| crystal | symmetry | system | experiment | theory | result |
|---|---|---|---|---|---|
| 2H-SrNiO3 | - | ε_biax = +0.8% in the (11-20) plane | unstrained SrNiO3 (P63/mmc): a = 5.355, c = 4.86 Å | DFT-HSE06 | cell length a 5.411 Å; lattice parameter c 4.771 Å; density 5.367 g/cc; mean nearest-neighbour distance 2.017 Å; shortest bond length from Ni to its first coordination sphere 1.850 Å; maximum first-shell Ni–neighbour separation r_max 1.851 Å |
| Sn2Si5C | I-4 | +3.6% biaxial strain in the (001) plane | - | DFT-r2SCAN | cell length a 5.680 Å; lattice parameter c 10.21 Å; density 3.930 g/cc; mean nearest-neighbour distance 2.185 Å; shortest bond length from Si to its first coordination sphere 1.961 Å; maximum first-shell Si–neighbour separation r_max 2.382 Å |
| Ga7As3Sb4 | No. 146 | - | - | DFT-r2SCAN | cell length a 11.10 Å; lattice parameter c 10.28 Å; density 5.450 g/cc; mean nearest-neighbour distance 2.526 Å |
| BaSrIrMg | No. 160 | - | - | DFT-r2SCAN | cell length a 4.549 Å; lattice parameter c 25.09 Å; density 4.891 g/cc; mean nearest-neighbour distance 2.975 Å; shortest bond length from Ba to its first coordination sphere 3.373 Å; maximum first-shell Ba–neighbour separation r_max 3.399 Å |
| LiTaO3 | No. 62 | at a pressure of 3 GPa | LiTaO3 (R3c) at ambient pressure: density 7450 kg/m³, or 7.45 g/cm³ (single crystal, trigonal 3m) | DFT-HSE06 | cell length a 5.049 Å; b 8.330 Å; lattice parameter c 4.676 Å; density 7.967 g/cc; mean nearest-neighbour distance 1.902 Å; shortest bond length from O to its first coordination sphere 1.901 Å |
| BaYMn4P4 | No. 123 | at a pressure of 3 GPa | - | DFT-r2SCAN | cell length a 3.738 Å; lattice parameter c 11.58 Å; density 5.847 g/cc; mean nearest-neighbour distance 2.449 Å |
| Pd6SbTe2 | I4mm | - | - | DFT-r2SCAN | cell length a 4.125 Å; lattice parameter c 20.29 Å; density 9.768 g/cc; mean nearest-neighbour distance 2.699 Å; shortest bond length from Sb to its first coordination sphere 2.796 Å; maximum first-shell Sb–neighbour separation r_max 2.917 Å |
| SiSe2 | Ibam | at 2 GPa | SiSe2 (Ibam): a = 5.998 Å (structure determination, on the paper's own axes); SiSe2 (Ibam) at ambient pressure: density 3.65 g/cm³ | HSE06+D3 | cell length a 5.630 Å; lattice parameter c 5.765 Å; density 4.008 g/cc; mean nearest-neighbour distance 2.265 Å; shortest bond length from Si to its first coordination sphere 2.265 Å; maximum first-shell Si–neighbour separation r_max 2.265 Å |
| Fe3CoNi8 | No. 65 | ε_biax = +0.5% in the (001) plane | - | DFT-PBEsol | cell length a 4.938 Å; b 14.80 Å; lattice parameter c 3.492 Å; density 9.056 g/cc; mean nearest-neighbour distance 2.461 Å; shortest bond length from Fe to its first coordination sphere 2.451 Å |
| NaInAsH | No. 186 | - | - | DFT-HSE06 | cell length a 4.224 Å; lattice parameter c 11.14 Å; density 4.122 g/cc; mean nearest-neighbour distance 2.209 Å |
| MnCo4Ga3 | No. 47 | ε_biax = +1.6% in the (100) plane | - | DFT-PBEsol | cell length a 2.821 Å; b 4.065 Å; lattice parameter c 8.130 Å; density 8.903 g/cc; mean nearest-neighbour distance 2.456 Å; shortest bond length from Mn to its first coordination sphere 2.468 Å |
| ScGe3O6H3 | No. 160 | - | - | DFT-r2SCAN | cell length a 11.32 Å; lattice parameter c 4.950 Å; density 3.281 g/cc; mean nearest-neighbour distance 1.405 Å |
| D024 TiPt3 | - | ε_biax = -2% in the (0001) plane | unstrained TiPt3 (D0_24, P63/mmc): a = 5.52, c = 9.019 Å | DFT-r2SCAN | cell length a 5.445 Å; lattice parameter c 9.198 Å; density 17.81 g/cc; mean nearest-neighbour distance 2.720 Å; shortest bond length from Pt to its first coordination sphere 2.716 Å; maximum first-shell Pt–neighbour separation r_max 2.787 Å |
| ordered TiGe0.4Si0.6 | No. 10 | - | - | DFT-r2SCAN | cell length a 6.757 Å; b 2.783 Å; lattice parameter c 8.163 Å; density 5.234 g/cc; mean nearest-neighbour distance 2.709 Å; conventional unit cell angle β 104.3 deg |
| In7NAs6 | No. 160 | - | - | DFT-r2SCAN | cell length a 4.219 Å; lattice parameter c 72.39 Å; density 5.658 g/cc; mean nearest-neighbour distance 2.539 Å; shortest bond length from N to its first coordination sphere 2.166 Å; maximum first-shell N–neighbour separation r_max 2.166 Å |
| calcium ferrite-type CaAl2O4 | - | ε_biax = +3% in the (001) plane | CaAl2O4 (Pnma): a = 8.92, b = 2.871, c = 10.316 Å (powder, X-ray diffraction, on the paper's own axes); unstrained CaAl2O4 (monoclinic, P21/c): density 2.98 g/cm³ (298 K) | DFT-r2SCAN | cell length a 9.182 Å; b 2.954 Å; lattice parameter c 10.13 Å; density 3.820 g/cc; mean nearest-neighbour distance 1.982 Å; shortest bond length from O to its first coordination sphere 1.866 Å |
| SrYMg4Pt2 | No. 38 | - | - | DFT-r2SCAN | cell length a 8.267 Å; b 4.215 Å; lattice parameter c 10.58 Å; density 5.983 g/cc; mean nearest-neighbour distance 2.816 Å |
| Ag5PO4F2 | Amm2 | -1.5% uniaxial strain along [100] | - | DFT-HSE06 | cell length a 6.707 Å; b 9.256 Å; lattice parameter c 5.624 Å; density 6.395 g/cc; mean nearest-neighbour distance 1.990 Å; shortest bond length from F to its first coordination sphere 2.320 Å |
| V5S4 | I4/m | -0.5% uniaxial strain along [001] | unstrained V5S4 (I4/m): a = 8.988, c = 3.224 Å (diffraction) | DFT-r2SCAN | cell length a 8.945 Å; lattice parameter c 3.152 Å; density 5.043 g/cc; mean nearest-neighbour distance 2.340 Å; shortest bond length from V to its first coordination sphere 2.320 Å; maximum first-shell V–neighbour separation r_max 2.615 Å |
| LaPtGe2 | No. 63 | uniaxial strain ∥ [010]: +1.2% | LaPtGe2 (Cmcm): a = 4.377, b = 17.186, c = 4.394 Å (X-ray diffraction, on the paper's own axes) | DFT-r2SCAN | cell length a 4.400 Å; b 17.50 Å; lattice parameter c 4.410 Å; density 9.374 g/cc; mean nearest-neighbour distance 2.703 Å; shortest bond length from Ge to its first coordination sphere 2.482 Å |
| RuP | Pnma | at 12 GPa | RuP (Pnma) at ambient pressure: density 8.194 g/cm³ (x-ray); RuP (orthorhombic Pnma): a = 5.524, c = 6.128 Å (300 K, powder XRD, on the paper's own axes) | DFT-r2SCAN | cell length a 5.442 Å; b 3.091 Å; lattice parameter c 6.082 Å; density 8.572 g/cc; mean nearest-neighbour distance 2.320 Å; shortest bond length from P to its first coordination sphere 2.320 Å |
| Pd3Al | No. 194 | - | - | DFT-r2SCAN | cell length a 5.541 Å; lattice parameter c 4.376 Å; density 9.884 g/cc; mean nearest-neighbour distance 2.696 Å |
| C7H5Br2NO2 | P-1 | -1.5% uniaxial strain along [001] | C7H5Br2NO2 (P-1): a = 4.259, b = 8.674, c = 12.083 Å (single crystal, 293 K, single-crystal X-ray diffraction, on the paper's own axes) | r²SCAN+D3(BJ) | cell length a 4.358 Å; b 8.676 Å; lattice parameter c 11.52 Å; density 2.399 g/cc; mean nearest-neighbour distance 1.238 Å; shortest bond length from Br to its first coordination sphere 1.891 Å |
| Mn4GeC2As | No. 187 | - | - | DFT-PBEsol | cell length a 2.961 Å; lattice parameter c 11.33 Å; density 7.552 g/cc; mean nearest-neighbour distance 2.107 Å |